Computed values

* gallium sesquiselenide (Cmc2_1): vdW-DF-cx average volume per atom 24.4 Å³/atom [measured: Ga2Se3 (Cc): volume = 24.56 Å³/atom (diffraction)]
* Pb2SnO6 (P42/mnm): HSE06 average volume per atom 13.2 Å³/atom
* ZnInVO4F2 (Pna2_1): HSE06 average volume per atom 12.8 Å³/atom
* In2AlN3 (Cc): r²SCANh average volume per atom 13.5 Å³/atom
* In2Sn5Ir4Te6 (P1): r2SCAN average volume per atom 25.0 Å³/atom
* InSb2Se4Cl (C2/m): r²SCAN+rVV10 average volume per atom 26.0 Å³/atom
* PbFCl-type zirconium oxide sulfide: HSE06 average volume per atom 13.6 Å³/atom [measured: ZrOS (P213): volume = 15.40 Å³/atom (diffraction)]
* trihafnium tetranitride (Cmcm): HSE06 average volume per atom 11.9 Å³/atom [measured: Hf3N4 (I-43d): volume = 10.75 Å³/atom (diffraction)]
* Sc4GaGe3O4 (P-4m2): r2SCAN average volume per atom 15.7 Å³/atom
* LiCu2VS4 (P-42m): HSE06 average volume per atom 22.1 Å³/atom
* LaGeBO5 (P31): r2SCAN average volume per atom 12.2 Å³/atom [measured: volume = 12.23 Å³/atom (diffraction)]
* sphalerite-type cadmium(II) telluride: r²SCAN+rVV10 average volume per atom 34.6 Å³/atom [measured: volume = 34.01 Å³/atom (diffraction)]
* NaAl3O6H2 (R-3m): r2SCAN average volume per atom 8.2 Å³/atom
* CdSnTe2 (P3m1): r²SCAN+rVV10 average volume per atom 33.9 Å³/atom
* ScIrSeS2 (Pnma): HSE06+D3 average volume per atom 17.4 Å³/atom
* Li2Ni9Si3O16 (Cm): r2SCAN average volume per atom 9.0 Å³/atom
* RbHg3Cd3GeAs3S12 (R3): r2SCAN average volume per atom 26.2 Å³/atom
* GaRh3O6 (R3): r2SCAN average volume per atom 10.4 Å³/atom
* Sc3SeS2 (P-3m1): r2SCAN average volume per atom 18.6 Å³/atom
* CsGdS2 (P6_3/mmc): r²SCAN+rVV10 average volume per atom 29.2 Å³/atom [measured: volume = 29.35 Å³/atom (293 K, diffraction)]
* PbLa2S4 (I-42d): r2SCAN average volume per atom 24.5 Å³/atom
* Sr2Br3F13 (P-1): PBE0 average volume per atom 19.8 Å³/atom
* PaAu2Sn (I4/mmm): r2SCAN average volume per atom 22.0 Å³/atom
* V2MoO8 (Pmn21), no spin: r²SCAN+U average volume per atom 13.3 Å³/atom [measured: V2MoO8 (Cmm2): volume = 13.18 Å³/atom (diffraction)]